Tc3Tl2S2 [C2/m] was studied in r²SCAN+rVV10, where its formation energy equals -0.1 eV per atom.
SrMg2O3 [Immm] (no spin) was studied in DFT-r2SCAN, where its formation energy equals -2.9 eV per atom.
BeCN2 [I-4m2] was studied in DFT-r2SCAN, where its formation energy equals -0.5 eV per atom.
Within DFT-r2SCAN, HoNiO3 perovskite [Pnma] is found to have a formation energy of -2.6 eV per atom.
Mg4Ta2O9 [P21/c] was studied in DFT-HSE06, where its formation energy equals -2.9 eV per atom.
Within DFT-HSE06, Li2ZrN2 [P-3m1] is found to have a formation energy of -1.2 eV per atom.
Experiment gives PtSb2 (Pa-3) a formation enthalpy of -0.556 eV per atom (at 298 K, by direct synthesis calorimetry). pyrite-type PtSb2 was studied in DFT-r2SCAN, where its formation energy equals -0.5 eV per atom.
Within DFT-r2SCAN, ScNiSi [Pnma] is found to have a formation energy of -0.9 eV per atom.
Within DFT-r2SCAN, Li11TiBi5 [Cm] is found to have a formation energy of -0.6 eV per atom.
Within DFT-r2SCAN, defect chalcopyrite HgGa2S4 [I-4] is found to have a formation energy of -0.7 eV per atom.
Measurements on SrZrO3 (Pnma) find a formation enthalpy of -422.6 kcal/mol (298 K). SrZrO3 [Pnma] was studied in r²SCAN+rVV10, where its formation energy equals -3.7 eV per atom.
Within DFT-r2SCAN, Zr2TiO6 [Pbcn] is found to have a formation energy of -3.6 eV per atom.
Ag2MgSiTeS3 [Cm] was studied in DFT-r2SCAN, where its formation energy equals -0.6 eV per atom.
Ba2Cu2ZrSe5 [C2/m] was studied in DFT-HSE06, where its formation energy equals -1.5 eV per atom.
Within DFT-r2SCAN, PtN2 [Pa-3] is found to have a formation energy of 0.3 eV per atom.
Within r²SCAN+U, MnCrO4 [Cmcm] is found to have a formation energy of -1.9 eV per atom.
ScTiO [Imma] was studied in DFT-r2SCAN, where its formation energy equals -2.0 eV per atom.
Within DFT-r2SCAN, BaLaCu10 [Pmmm] is found to have a formation energy of 0.0 eV per atom.
Ag2SnTe2Se [Cmc21] was studied in DFT-r2SCAN, where its formation energy equals -0.2 eV per atom.
orthorhombic HoAlO3 was studied in r²SCAN+rVV10, where its formation energy equals -3.7 eV per atom.
CuSiAsS [R3m] was studied in r²SCAN+rVV10, where its formation energy equals -0.4 eV per atom.
Within optB86b-vdW, Y2InSn3 [Amm2] is found to have a formation energy of -0.6 eV per atom.
Within DFT-r2SCAN, InZr4N3 [P63/mmc] is found to have a formation energy of -1.6 eV per atom.
Within DFT-r2SCAN, Sr5Ta4O15 [P-3m1] is found to have a formation energy of -3.3 eV per atom.
Mg4RhGa3 [Pmm2] was studied in DFT-r2SCAN, where its formation energy equals -0.3 eV per atom.
Within DFT-r2SCAN, Sc2Ni2Cd3 [Cmmm] is found to have a formation energy of -0.3 eV per atom.
Within r²SCAN+rVV10, ZnAlSbTe [R3m] is found to have a formation energy of -0.4 eV per atom.
Within DFT-r2SCAN, TaRu2Be [Fm-3m] is found to have a formation energy of -0.4 eV per atom.
Within DFT-r2SCAN, Ga4GeSb2Se [I-4] is found to have a formation energy of -0.3 eV per atom.
chalcopyrite CaGeN2 was studied in DFT-r2SCAN, where its formation energy equals -0.8 eV per atom.
Ag2CuAsS4 [I-4] was studied in DFT-r2SCAN, where its formation energy equals -0.2 eV per atom.
Within r²SCAN+rVV10, CuSbS [Pnma] is found to have a formation energy of -0.2 eV per atom.